indium aluminum oxide (InAlO3) [#161], (11-20) face, 10.3 Å film by HSE06@PBE => theoretical VBM–CBM gap 3.4 eV
SnSSe [#12], nanosheet, 3 layers by LAK => theoretical VBM–CBM gap 1.4 eV; vs experiment: SnSSe (alloy, P-3m1): band gap = 1.59 eV (nanostructure, diffuse reflectance)
RbCd4As3 [R-3m], (11-20) surface, 6.7 Å film by PBEsol => theoretical VBM–CBM gap 0.0 eV
sodium yttrium fluoride (NaYF4) [#166] by HSEsol => theoretical VBM–CBM gap 9.1 eV
ordered CdS0.75Se0.25 [#156] by HSE06@PBE => theoretical VBM–CBM gap 1.6 eV
ordered TaTeSe0.5S0.5 [#156] by r2SCAN => theoretical VBM–CBM gap 0.0 eV
Pb4HfSnSb2O13 [Cm] by PBEsol0 => theoretical VBM–CBM gap 3.1 eV
silver lithium sulfide (Ag3LiS2) [#72] by HSE06@PBE => theoretical VBM–CBM gap 2.4 eV
ordered Sn0.5Ge0.5SSe [#6], nanosheet, 2 layers by LDA => theoretical VBM–CBM gap 0.1 eV
1T-HfS2, nanosheet, 1 layer by PBE0@PBE => theoretical VBM–CBM gap 2.8 eV; vs experiment: bulk HfS2 (P-3m1): band gap = 1.96 eV
ordered In0.5Al0.5YN2(11-20) [#156], 3.6 Å film by HSE06@PBE => theoretical VBM–CBM gap 2.4 eV
SrCaCd4Sb4 [P-3m1] by PBE (remark: doubtful: the gap is so narrow that the bands may be crossed or inverted) => theoretical VBM–CBM gap 0.1 eV
ordered Sn0.5Ge0.5Se [#11] by PBE0@PBE => theoretical VBM–CBM gap 1.6 eV
beta-cristobalite SiO2 [#122] by HSE06 => theoretical VBM–CBM gap 7.6 eV; vs experiment: SiO2 (amorphous, fused silica): band gap = 9.0 eV (298 K)
monoclinic Cu2GeS3 [Cc] by PBEsol (remark: doubtful: the gap is so narrow that the bands may be crossed or inverted) => theoretical VBM–CBM gap 0.1 eV; vs experiment: band gap = 1.65 eV (powder, 295 K, quantum-efficiency edge)
VNbO4 [I41md], (110) surface, 9.4 Å film by HSE06 => theoretical VBM–CBM gap 2.3 eV
ordered Si1.5Ge1.5N4 [#6] by HSE06 => theoretical VBM–CBM gap 4.8 eV
Ag(001) [#225], 6.1 Å film by PBEsol => theoretical VBM–CBM gap 0.0 eV; vs experiment: bulk Ag (Fm-3m): band gap = 0 eV (a metal, no gap)
KVSe2 [C2/c] by PBEsol => theoretical VBM–CBM gap 0.0 eV
Sc2BiO4Br, slab model of the (101) surface, about 7 Å thick (on the ordered crystal's own axes), with S for the outermost O by HSEsol => theoretical VBM–CBM gap 3.9 eV
MgGeP2(110) [#122], 4.1 Å film by SCAN => theoretical VBM–CBM gap 1.5 eV; vs experiment: bulk MgGeP2 (sphalerite, F-43m): band gap = 2.0 eV
cadmium indium oxide (Cd2In2O5) [#164], nanosheet, 1 layer by HSE06@PBE => theoretical VBM–CBM gap 1.9 eV
YAl3P4 [Cm] by SCAN => theoretical VBM–CBM gap 1.9 eV
hafnium tantalum niobium carbide (HfTaNbC3) [#107] by rSCAN => theoretical VBM–CBM gap 0.0 eV